DFT results

rev-vdW-DF2 run on Ru5Nb2Ta (space group Pbam), W dopant on a Ta site, 1 out of 4 finished: mean density of states in a window of roughly ±0.4 eV centred on E_F = 0.551 states/eV per atom
OFR2 run on In3Pd12Sb (space group P4/mmm) finished: mean density of states in a window of roughly ±0.4 eV centred on E_F = 0.647 states/eV per atom
r2SCAN meta-GGA run on AlGaSc2O6 (space group R-3) finished: elastic Debye temperature θ_D = 690.0 K
DFT (PBEsol) run on Be3Zn2CdSe3Te3 (space group P31m) finished: mean electronic dielectric constant ε_∞ = 7.440, directionally averaged long-wavelength refractive index = 2.728
PBEsol+DMFT run on Fe3Mg2P (space group R-3m), neutral Fe vacancy defect, supercell size: 24 atoms (remark: not the ground state) finished: largest screened d-shell local moment in the paramagnetic phase = 1.431 μB, max. instantaneous d moment = 2.115 μB
LDA+U+SOC run on V2DyK3O8 (space group P-3m1), P dopant on an O site (2-fold site), x_P = 12.5% (remark: not the ground state; doubtful) finished: total spin magnetic moment of the cell = 5.9 μB, maximum spin magnetic moment on a single atom = 4.838 μB, magnitude of the largest atomic orbital magnetic moment = 3.434 μB
HSE06 hybrid DFT run on iron, film, in (0001) orientation,, roughly 8 Å in thickness, outermost Fe sites occupied by In finished: theoretical bandgap energy = 0.00 eV
DFT (PBEsol) run on Nb2MgCa3N6 (space group P1) finished: heat of formation = -1.26 eV per atom
MACE-MPA-0 (machine-learned potential) run on Ba2Sr6Ca (space group C2/m), (100) surface, 12.5 Å film finished: specific surface energy = 0.33 J m-2
PBEsol+DMFT run on L12 Pt3Ti (space group Pm-3m), In dopant on a Pt site, x_In = 16.7% finished: largest screened d-shell local moment in the paramagnetic phase = 0.351 μB, max. instantaneous d moment = 1.609 μB
PBE0 run on gadolinium pyrosilicate (space group C2/m) finished: theoretical largest gap near E_F = 7.098 eV, theoretical gap between the highest occupied and lowest unoccupied levels = 7.098 eV, maximum spin magnetic moment on a single atom = 6.928 μB
r2SCAN meta-GGA run on ZnY2Ge (space group C2/m) finished: lattice parameter along the a axis = 6.892 Å, length of lattice vector b = 6.894 Å, lattice constant c = 3.758 Å, density ρ = 5.874 g cm⁻³, mean nearest-neighbor separation = 3.077 Å, average distance d_avg from Ge to the 8 nearest atoms = 3.077 Å
r2SCAN meta-GGA run on Sn3In (space group P-6m2) (remark: doubtful: it includes the strain energy of another functional's geometry) finished: heat of formation = 0.18 eV per atom
r2SCAN meta-GGA run on BiAgSrSe3 (space group P21/m), neutral Se vacancy defect (next to 1 Ag, 2 Bi and 3 Sr), supercell size: 24 atoms finished: average outward relaxation of the first-neighbor shell around the defect = -0.107 Å, largest displacement of a host atom = 0.575 Å
r2SCAN meta-GGA run on VMo2WSe8 (space group Pmm2) finished: mean density of states in a window of roughly ±0.4 eV centred on E_F = 0.323 states/eV per atom
r2SCAN meta-GGA run on Cu10NiCo5 (space group Amm2) finished: average distance d_avg from Co to the 12 nearest atoms = 2.521 Å
HSE03 run on Sn3Sc8GeN2 (space group Amm2) finished: mean density of states in a window of roughly ±0.4 eV centred on E_F = 0.601 states/eV per atom
DFT (PBEsol) run on RbCuMnTeS (space group C2221) (remark: not the ground state) finished: net magnetic moment μ = 1.00 μB per atom
N12 run on CoMoTaTi (space group F-43m) (remark: doubtful) finished: mean density of states in a window of roughly ±0.2 eV centred on E_F = 0.595 states/eV per atom
HSE12 run on Co2BaB2 (space group I4/mmm), (1 0 1) surface, 13.7 Å thick film (remark: doubtful: it includes the strain energy of another functional's geometry) finished: specific surface energy = 1.75 J m-2
optB88-vdW run on Nb6Pd3S16Br2 (space group P1), middle dopant–dopant configuration (remark: doubtful: it includes the strain energy of another functional's geometry) finished: energy of the pair relative to the two isolated defects = -0.233 eV
optPBE-vdW run on MnTi4Zr (space group C2/m), (1 1 0) surface, 7.8 Å thick film (remark: doubtful: the cells may differ in a second way, such as a distortion that only some of them made, so their differences needn't come from the stated change) finished: E_vac − E_F = 3.90 eV
DFT (PBEsol) run on Ca4Sr2Ba (space group P3m1), (11-20) surface, 10.0 Å thick film finished: E_vac − E_F = 2.62 eV
optPBE-vdW run on Co5Fe2Ti (space group I4/mmm), (1 0 0) surface, 9.6 Å thick film (remark: doubtful) finished: net magnetic moment μ = 1.47 μB per atom
DFT-LDA run on HgRbCsF6 (space group P3m1), neutral H at an interstitial site, pure-element reservoirs, 27-atom supercell (remark: doubtful: it includes the strain energy of another functional's geometry) finished: formation enthalpy = -3.78 eV
r2SCAN meta-GGA run on MoTa3, film, in (001) orientation,, around 11 Å thick, {332} surface in the parent cubic setting finished: theoretical bandgap energy = 0.00 eV
HSE06 hybrid DFT run on NiV2O6 (space group C2/c), (001) surface, 10.6 Å film finished: electron affinity χ = 5.27 eV
DFT (PBEsol) run on SrIrIn4 (space group Pmma) finished: mean density of states in a window of roughly ±0.4 eV centred on E_F = 0.299 states/eV per atom
DFT (PBEsol) run on Zn2Ti3O (space group P4132), (0 0 1) surface, 5.1 Å thick film finished: specific surface energy = 2.23 J m-2
r2SCAN-L run on SnPd8Pt2 (space group C2/m), (0 0 1) surface, 17.8 Å thick film finished: theoretical bandgap energy = 0.00 eV
DFT-LDA run on NiVGe (space group Pnma) finished: mean density of states in a window of roughly ±0.4 eV centred on E_F = 0.825 states/eV per atom
HSE06+D3 run on diindium pentatelluride (space group C2/m) finished: mean atomic volume = 35.4 Å^3/atom; vs observed: In2Te5 (C2/c): volume = 35.19 Å³/atom (diffraction)